DFT results

Task: estimate the r2SCAN meta-GGA result for dicobalt nitride [Pnnm].
Answer: G 98 GPa and modulus of elasticity in tension 252 GPa

Q: What does r2SCAN meta-GGA give for Zn3TeS2 [Cc]?
A: The G is 32 GPa and the modulus of elasticity in tension is 82 GPa.

Task: estimate the r2SCAN meta-GGA result for SrLaYHfO6 [P21].
Answer: G 76 GPa and modulus of elasticity in tension 197 GPa

Q: What does r2SCAN meta-GGA give for Sc2MgFe [I4/mmm]?
A: The G is 28 GPa and the modulus of elasticity in tension is 72 GPa.

Q: What does r²SCAN+U give for CuZnO2 [C2/m]?
A: The G is 59 GPa and the modulus of elasticity in tension is 156 GPa.

Q: What does r2SCAN meta-GGA give for tungsten tetraboride [P6_3/mmc]?
A: The G is 230 GPa and the modulus of elasticity in tension is 552 GPa.

Q: What does r²SCAN+rVV10 give for FePdSb4 [P2/m]?
A: The G is 50 GPa and the modulus of elasticity in tension is 127 GPa.

Task: estimate the r2SCAN meta-GGA result for ZrMo3N [P4/mmm].
Answer: G 112 GPa and modulus of elasticity in tension 292 GPa

Task: estimate the r2SCAN meta-GGA result for MgMo2O7 [Pa-3].
Answer: G 22 GPa and modulus of elasticity in tension 53 GPa

Q: What does r²SCAN+rVV10 give for TiRhBi3 [Cmmm]?
A: The G is 14 GPa and the modulus of elasticity in tension is 37 GPa.

Q: What does r2SCAN meta-GGA give for PbZrS3 [Pnma]?
A: The G is 19 GPa and the modulus of elasticity in tension is 48 GPa.

Task: estimate the r²SCAN+rVV10 result for CsSrBi [Pnma].
Answer: G 10 GPa and modulus of elasticity in tension 26 GPa

Q: What does r2SCAN meta-GGA give for MgTcO3 [R-3]?
A: The G is 64 GPa and the modulus of elasticity in tension is 171 GPa.

Q: What does r²SCAN+U+rVV10 give for CuZn9O10 [P1]?
A: The G is 37.5 GPa and the modulus of elasticity in tension is 104 GPa.

Task: estimate the r2SCAN meta-GGA result for CaNb4O6 [P4/mmm].
Answer: G 99 GPa and modulus of elasticity in tension 255 GPa

Task: estimate the r2SCAN meta-GGA result for orthorhombic dicalcium silicide [Pnma].
Answer: G 24 GPa and modulus of elasticity in tension 60 GPa

Task: estimate the r²SCAN+U result for Fe3GaO4F4 [Pm].
Answer: G 66 GPa and modulus of elasticity in tension 172 GPa

Task: estimate the r²SCAN+U result for Ni2CrRuO6 [R-3].
Answer: G 110 GPa and modulus of elasticity in tension 279 GPa

Q: What does r2SCAN meta-GGA give for LuFe3 [R-3m]?
A: The G is 59 GPa and the modulus of elasticity in tension is 152 GPa.

Q: What does r2SCAN meta-GGA give for CuBe2GaSe4 [I-4]?
A: The G is 43 GPa and the modulus of elasticity in tension is 109 GPa.

Q: What does r²SCAN+U give for Mg7MnV2O10 [C2/m]?
A: The G is 120 GPa and the modulus of elasticity in tension is 290 GPa.

Task: estimate the r2SCAN meta-GGA result for beryllium monoxide [Pnma].
Answer: G 99 GPa and modulus of elasticity in tension 248 GPa
When BeO (P63mc) is measured, the Young's modulus is 386 GPa (powder, 273 K, resonant vibration data from the literature). When BeO (bromellite, P63mc) is measured, the shear modulus is 161.8 GPa (ultrasonic).

Task: estimate the r2SCAN meta-GGA result for K2TaNb3O11 [P1].
Answer: G 69 GPa and modulus of elasticity in tension 178 GPa

Q: What does r²SCAN+U give for LiBeTiF7 [R3]?
A: The G is 10 GPa and the modulus of elasticity in tension is 25 GPa.